DFT results

crystal  symmetry  case  observed  functional  mean atomic volume [A^3/atom]
Zn3S2Se  P3m1  -  -  DFT (PBEsol)  20.3
CuZr  Cmcm  -  -  r2SCAN meta-GGA  17.4
Sr3PBi  P-6m2  -  -  PBE+D3(BJ)  41.8
ZrPt3Si3Ge  Pm  -  -  DFT (PBEsol)  15.8
Rb4PCl  P-6m2  at 1 GPa  -  revPBE  37.4
InP  I4/mcm  -  InP (F-43m): volume 25.03 Å³/atom (diffraction)  WC  20.7
HfZrSe4  I-4m2  -  -  DFT (PBEsol)  25.3
AuGa3  Pm-3n  at 5 GPa  -  r2SCAN meta-GGA  16.6
In2PAs  P-4m2  +1.5% uniaxial strain along [001]  -  DFT-LDA  26.4
SnSiGeO6  P1  -3% biaxial strain in the (001) plane  -  rigid-ion Morse (force field)  15.3
cubic ZrH2  -  -  ZrH2 (I4/mmm): volume 9.13 Å³/atom (diffraction)  DFT (PBEsol)  9.0
Ru2PdIrSi2  P-6m2  -  -  DFT (PBE)  13.8
WTiGe2  Pmm2  -  -  r2SCAN meta-GGA  15.7
TlSbVO4  P4322  -  -  PBE+U  16.4
Ni4AgCuSn2  R-3m  +0.75% uniaxial strain along [0001]  -  DFT (PBEsol)  13.5
CdZnSe2  Pmc21  -  -  Stillinger-Weber (force field)  25.1
GeSi2N4  Cc  +0.8% uniaxial strain along [100]  -  GFN1-xTB (tight binding)  10.9
LaLi2In  Fm-3m  -  -  DFT (PBE)  22.9
Sr3Hf3In2C2  P-4m2  -  -  r2SCAN meta-GGA  23.2
Sn5S3Se7  Cm  +1.6% biaxial strain in the (010) plane  -  PBE+D3(BJ)  25.4
In3AlSb3As  Pm  +1.2% uniaxial strain along [010]  -  PBE+D3(BJ)  31.8
Au4PbSnP4  Amm2  -0.75% biaxial strain in the (001) plane  -  DFT (PBE)  21.1
defect chalcopyrite CdAl2Te4  I-4  +1% uniaxial strain along [100]  -  MACE-MPA-0 (machine-learned potential)  34.2
wurtzite BN  -  -1.5% biaxial strain in the (0001) plane  unstrained BN (F-43m): volume 5.91 Å³/atom (diffraction)  DFT (PBE)  5.8